quartz (SiO₂) (P3₂21) was studied in PBE, where its average volume per atom equals 13 Å³/atom. Measurements on it find a volume of 12.56 Å³/atom (diffraction). Pb₅S₃Te₂ (R-3m) was studied in SevenNet-l3i5 (machine-learned potential), where its average volume per atom equals 30 Å³/atom. Ge₃Si₂C₃ (Pm) was studied in GFN1-xTB (tight binding), where its average volume per atom equals 15 Å³/atom. chalcopyrite SnCdAs₂ was studied in PET-OMat-S (machine-learned potential), where its average volume per atom equals 30 Å³/atom. rock-salt SnSb (Fm-3m) (+2% biaxial strain in the (001) plane) was studied in PBEsol, where its average volume per atom equals 29 Å³/atom. In the lab, unstrained SnSb (Fm-3m) shows a volume of 28.79 Å³/atom (diffraction). Within PBEsol, Co₂Rh₃Ru (C2/m) is found to have an average volume per atom of 13 Å³/atom. MnB₂ (P6/mmm) was studied in r2SCAN (remark: not the ground state; doubtful), where its average volume per atom equals 8 Å³/atom. Experimentally, it has a volume of 7.93 Å³/atom (diffraction). Within PBEsol, GeSi₂O₆ (C222) (+1.5% biaxial strain in the (001) plane) is found to have an average volume per atom of 15 Å³/atom. Within SevenNet-l3i5 (machine-learned potential), Pb₂ScSbO₆ (Fm-3m) (+4.5% biaxial strain in the (001) plane) is found to have an average volume per atom of 15 Å³/atom. Al₄PAs₃ (Pmm2) (+3% biaxial strain in the (001) plane) was studied in PBEsol+D3(BJ), where its average volume per atom equals 22 Å³/atom. Within PET-OMAD-S (machine-learned potential), TaVN2 (P4/mmm) (at 5 GPa) is found to have an average volume per atom of 9 Å³/atom. Sn (P6₃/mmc) was studied in SevenNet-0 (machine-learned potential), where its average volume per atom equals 37 Å³/atom. Experimentally, Sn (I41/amd) has a volume of 27.05 Å³/atom (diffraction). TiHf₆C₇ (R-3m) was studied in PBE, where its average volume per atom equals 12 Å³/atom. Within PBE, Al₂YLuO₆ (R32) (-1% biaxial strain in the (0001) plane) is found to have an average volume per atom of 10 Å³/atom. Zn₂MgO₃ (P-3m1) was studied in SevenNet-0+D3(BJ) (machine-learned potential), where its average volume per atom equals 10 Å³/atom. ZrHfSi₄ (F222) was studied in PBE, where its average volume per atom equals 16 Å³/atom.